According to PBEsol, the (100) surface of BaAgF5 (space group P-1) (8.3 Å film) has a surface formation energy of 0.3 J/m².

According to r2SCAN+D3(BJ), an ultrathin sheet of ordered In0.5Ga0.5Se (space group No. 51) (2 layers thick) has an electron affinity of 4.1 eV.

At the HSE06 level, the BaAs2P (001) surface (space group No. 12) (film thickness 13.5 Å) shows a calculated minimum direct band gap of 1.047 eV.

According to HSE06, Sb_Hf (4-fold site) in Hf3Ge2 (space group No. 127) (1/18 substitution) has a density of states within about 0.4 eV of the Fermi energy of 0.414 states/eV per atom.

According to TASK, As_Se (site 2 of 2) in RbKLi2Se2 (space group No. 99) (1/8 substitution) has a total spin magnetic moment of the cell of 0.996 Bohr magnetons and a largest on-site spin moment of 0.352 Bohr magnetons.

At the r²SCAN level, the (111) surface of Cs2BiF6 (space group Fm-3m) (5.4 Å film) shows a mean nearest-neighbour (NN) spacing of 2.356 Å, a film thickness t from the outermost nuclear positions of 2.483 Å and a minimum atomic pair distance r_min of 2.135 Å.

At the r2SCAN+SOC level, C_N (site 2 of 8) in Hf3Zr4TiN8 (space group No. 156) (4.17% C doping) shows a density of states within about 0.4 eV of the Fermi energy of 0.262 states/eV per atom.

At the r²SCAN level, the CoAu2Zn5 (100) surface (space group No. 139) (film thickness 3.9 Å) shows a mean nearest-neighbour (NN) spacing of 2.511 Å, a film thickness t from the outermost nuclear positions of 2.630 Å and a minimum atomic pair distance r_min of 2.374 Å.

According to PBEsol, a (101)-oriented film of platinum monosilicide (~8 Å thick, outermost Pt replaced by Pd) has an E_vac − EF of 4.6 eV.

According to r²SCAN, In substituting for Sc (5-fold site) in Sc5Te3 (space group P-31m) (1 in 30) has a substitution energy of 0.9 eV.

According to r²SCAN, Vac_P⁰ (site 2 of 4) in Cu4BiP10 (space group No. 160) (vs. pure elements, 30 atoms/cell) has a ΔEf of 2.3 eV.

At the LDA level, CrAlF6 (space group P-31c) shows a largest on-site spin moment of 2.950 Bohr magnetons.

At the r²SCAN level, As_Ge (9-fold site) in Sr5Ge3 (space group No. 140) (1/12 substitution) shows a substitution energy of -1.3 eV.

At the MACE-MPA-0 (machine-learned potential) level, Ba2TbSbO6 (space group No. 225) shows a volume per atom of 16 A^3/atom. In experiments on it, the volume is 15.09 Å³/atom (diffraction).

At the SevenNet-0 (machine-learned potential) level, the (100) surface of paramontroseite VO2 (space group Pnma) (4.6 Å film) shows a surface formation energy of 0.5 J/m².

At the r²SCAN level, Hf4Mn2Fe3Co3 (space group No. 2) (remark: doubtful) shows a ΔHf of -0.3 eV/atom.

At the PBEsol level, Si_Ge (site 2 of 3) in Ti3Ta3Ge4 (space group No. 5) (1/12 substitution) shows a density of states within about 0.4 eV of the Fermi energy of 0.392 states/eV per atom.

According to MACE-MPA-0 (machine-learned potential), the Heusler NbNi2Ga (110) surface (film thickness 4.2 Å) has a surface formation energy of 1.7 J/m².

According to HSE06, Ni3Ag3Au2In16 (space group No. 23) has a ΔHf of -0.1 eV/atom.

According to HSE06, YCo4Sn6 (space group No. 121) has a calculated band gap of 0.0 eV.

At the r²SCAN level, Cs_Ba in rhombohedral barium metatitanate (1/7 substitution) shows a cell length a of 5.709 Å, a c-axis lattice parameter of 7.031 Å, an average distance from the impurity site to the 12 nearest atoms of 2.936 Å and a per-atom volume change ΔV/V0 of 1.573 %.

At the r²SCAN level, HfPtNiZn (space group No. 216) shows a cell length a of 6.222 Å.

According to r²SCAN, Pb substituting for Mo in Ti3Mo3Al2 (space group R32) (1 in 12) has a substitution energy of 0.8 eV.

According to rMS-RPBEl, Ag_Rh in MgFeRhPt (space group No. 216) (1/8 substitution) (remark: doubtful: it includes the strain energy of another functional's geometry) has a substitution energy of 0.9 eV.